compound	symmetry	system	experiment	method	remark	result
W2Co	I4/mcm	-	-	r2SCAN	-	lowest q = 0 optical phonon frequency ν$_{opt}$ (minus sign if imaginary) 37.10 cm^-1
scheelite-type scandium vanadate	I4$_1$/a	-0.75% equibiaxial strain in (001)	unstrained ScVO4 (I41/amd): optical gap = 3.49 eV (77 K, lowest band of the luminescence excitation spectrum)	evGW0@r2SCAN	-	computed E$_g$ (direct) 4.598 eV
monoclinic Rb$_2$LuSbTe$_4$	P2/m	-	-	r2SCAN	doubtful	reciprocal of the direction-averaged inverse hole effective mass 0.401 m₀
LaAlSeS	Pm	-	-	HISS	-	lowest q = 0 optical phonon frequency ν$_{opt}$ (minus sign if imaginary) 125.5 cm^-1
hexagonal SrNi$_2$In$_3$	P6/mmm	-	-	PBEsol+DMFT	-	maximum long-time d-shell magnetic moment in the paramagnetic phase 0.082 μ_B; maximum equal-time d-shell moment 0.934 μ_B; quasiparticle mass enhancement factor m*/m$_b$ 1.222
TiPt2S3Se3	P3m1	-	-	r2SCAN+D3(BJ)	-	unit cell dimension a 3.581 Å; unit-cell parameter c 16.66 Å; density 6.918 g cm⁻³; mean distance to the closest neighbouring atom 2.447 Å; minimum first-shell distance around S 2.406 Å; longest S bond length in the first coordination shell 2.434 Å
MgPd3Ag2	P-3m1	-	-	r2SCAN	-	lowest q = 0 optical phonon frequency ν$_{opt}$ (minus sign if imaginary) 86.54 cm^-1
LiScSn2O6	R3	-1.2% uniaxial strain along [0001]	-	PET-OMat-S (machine-learned potential)	-	strain energy 0.888 meV atom⁻¹; axial stress under uniaxial loading (tensile positive) -2.138 GPa
orthorhombic Ba$_6$Sr$_2$MgCa$_3$	Imm2	+1.5% uniaxial strain parallel to [100]	-	r2SCAN	-	strain energy 0.602 meV atom⁻¹; axial stress under uniaxial loading (tensile positive) 0.238 GPa
Cu2InCoSe4	I-42m	-	-	PET-OMat-S (machine-learned potential)	without LO-TO splitting	top zone-centre optical mode 252 cm^-1
triclinic CaReBr$_5$Cl	P1	using the CaMnBr$_5$Cl cell parameters	-	r2SCANh	-	computed energy band gap 2.36 eV
InGaAlSb3	P3m1	-	-	r2SCAN	-	formation energy from the elements -0.23 eV per atom